Simulation summary

Formula	Symmetry	measured	Functional	Remark	Cell volume per atom [Å³ per atom]
ordered K$_2$LiAs$_{0.5}$Sb$_{0.5}$	Amm2	-	PET-OMat-S (machine-learned potential)	-	34
TaSe$_4$	P4/mcc	-	MACE-MPA-0 (machine-learned potential)	-	23
Pb2CdSeTe2	Imm2	-	GGA-PBEsol	-	30
V$_4$CoOs$_3$	Im-3m	-	r²SCAN	doubtful	13
NiMo3Al2B4	Cm	-	SOGGA	-	11
Ti$_4$W	P2$_1$/m	-	r²SCAN	-	17
Ca$_3$In$_2$As$_4$	C2/m	-	PET-OMat-S (machine-learned potential)	-	29
MoRh$_2$Co	Amm2	-	r²SCAN	-	13
ordered Mg$_{0.2}$Cd$_{0.4}$Zn$_{0.4}$S	Cm	-	r²SCAN	-	22
CoPd$_3$Ni$_4$	I4/mmm	-	GGA-PBEsol	-	12
Ti4Ag3Au5	Imm2	-	GGA-PBEsol	-	17
SrAuAg$_2$	R3m	-	r²SCAN	-	25
ordered SnTe$_{0.75}$S$_{0.25}$	Cmc2$_1$	-	r2SCAN+rVV10	-	31
CuZnCdInS4	I-4	-	HSE06	-	22
Ni$_5$Al$_3$	Cmmm	-	LDA	-	11
Cs$_2$KHSe$_2$O$_8$	C2/m	-	MACE-MPA-0 (machine-learned potential)	-	20
CoCu5Pd3	Imm2	-	MACE-MPA-0 (machine-learned potential)	-	13
CsMg$_4$As$_3$	P4/mmm	-	GGA-PBEsol	-	26
YScC$_3$N$_6$	Cm	-	r²SCAN	-	12
Co$_4$LiZnGe$_2$	P4/mmm	-	PET-OMat-S (machine-learned potential)	-	12
ordered Ga$_{0.75}$Al$_{0.25}$As$_{0.75}$Sb$_{0.25}$	R3m	-	SevenNet-0 (machine-learned potential)	-	25
Rb$_5$AuO$_2$Te	P4/mmm	-	SCAN	-	34
Cs$_2$AlH$_4$F	P4/mmm	-	LDA	-	18
AgCu$_2$Al	P4mm	-	GGA-PBEsol	-	13
hafnium germanate (HfGeO$_4$)	I4$_1$/amd	HfGeO4 (I41/a): volume = 10.34 Å³/atom (diffraction)	HSE06	-	11
Heusler DyPd2In	-	volume = 18.97 Å³/atom (diffraction)	PBEsol+U	-	19
Pt3GeBi5	P31m	-	GGA-PBEsol	-	24
TiTa$_2$NbC$_4$	P4/mmm	-	GGA-PBEsol	-	11
Ta5W4	I4/mmm	-	r²SCAN	-	17
Ti$_5$Ru$_4$Al	P4/mmm	-	GGA-PBEsol	-	14
AgCuIn2Se2Te2	C2	-	GGA-PBEsol	-	28
CaSn$_2$Bi$_2$	Cmcm	-	PET-MAD-S 1.6 (machine-learned potential)	doubtful: it relaxed to a cell whose proportions differ from the given one's by over 8%	30